PBE predicts that YSc<sub>2</sub>In<sub>2</sub>N<sub>5</sub> (space group Immm) (biaxially strained by +0.8% in the (001) plane) (remark: without LO-TO splitting) has a top optical phonon of 567 cm⁻¹.

In experiments on In2S3 (beta, I41/amd), the highest zone-centre phonon is 368 cm⁻¹ (300 K, Raman). LDA predicts that In<sub>2</sub>S<sub>3</sub> (diindium trisulfide) (space group R-3m) (remark: without LO-TO splitting) has a top optical phonon of 291 cm⁻¹.

PBEsol predicts that Sr2MnO4 (space group I4/mmm) (remark: doubtful) has a density of states within about 0.2 eV of the Fermi level of 0.087 states/eV per atom and a spin polarisation near the Fermi level of 98.48 %.

As measured, unstrained BaMgC2O6 (R-3m) has a refractive index of 1.519 (at 589 nm, along c, 298 K, immersion). PBE gives BaMgC2O6 (space group R-3m) (+1.5% biaxial strain in the (10-10) plane) a lowest optical phonon at the zone centre (negative if imaginary) of -92.31 cm⁻¹, a mean electronic relative permittivity of 2.754 and a long-wavelength refractive index (mean over directions) of 1.660.

EAM (force field) predicts that B2 CoAl (space group Pm-3m) (-1% biaxial strain in the (001) plane) has an energy relative to the unstrained cell of 0.175 meV/atom and a mean in-plane stress, positive in tension of -0.005 GPa.

PBE+D3(BJ) predicts that W<sub>2</sub>MoS<sub>4</sub>Se<sub>2</sub> (space group P3m1) (under uniaxial strain of +1% in the [0001] direction) has a hole mass (harmonic mean over directions) of 0.774 m_e, an energy relative to the unstrained cell of 0.226 meV/atom and a uniaxial stress, positive in tension of 0.540 GPa.

HSE06 gives K<sub>2</sub>Cu<sub>2</sub>SeTe (space group P4mm) a calculated band gap of 1.52 eV.

As measured, SnS (Fm-3m) has a volume of 24.39 Å³/atom (diffraction). RPBE predicts that rock-salt stannous sulfide (space group Fm-3m) has a volume of 26.0 Å³ per atom.

PBE predicts that AlSc<sub>2</sub>N<sub>3</sub> (space group I4/mmm) has a volume of 10.7 Å³ per atom.

PBEsol gives Ir2PtNiSi4 (space group Pm) (-2% biaxial strain in the (100) plane) a density of states within about 0.2 eV of the Fermi level of 0.252 states/eV per atom, an energy relative to the unstrained cell of 13.55 meV/atom and a mean in-plane stress, positive in tension of -7.715 GPa.

SevenNet-0 (machine-learned potential) gives a freestanding sheet of Cd<sub>2</sub>ZnCl<sub>6</sub> (ε<sub>biax</sub> = +1.2% in plane) an energy relative to the unstrained cell of 1.625 meV/atom and a mean in-plane stress, positive in tension of 0.504 N/m.

SevenNet-l3i5 (machine-learned potential) gives Ni<sub>7</sub>Ge<sub>2</sub>Si<sub>2</sub> (space group P3m1) a volume of 12.0 Å³ per atom.

PBE gives SmRe<sub>3</sub>FeGe<sub>2</sub> (space group Pnnm) a lattice constant a of 7.432 Å, a lattice constant b of 15.50 Å and a lattice constant c of 4.086 Å.

PBEsol0 predicts that MoSeTe (space group P63mc) (-1.6% biaxial strain in the (0001) plane) has a calculated band gap of 1.71 eV.

LAK predicts that TcN (technetium mononitride) (space group Pm-3m) (under 6 GPa) has a density of states within about 0.2 eV of the Fermi level of 0.637 states/eV per atom.

PBE predicts that LaNaOS (space group P4/nmm) has a shear modulus (Hill average) of 25.55 GPa, a Young's modulus (Hill average) of 66.74 GPa, an elastic constant C11 of 120.5 GPa, an elastic constant C12 of 30.01 GPa and an elastic constant C13 of 32.94 GPa.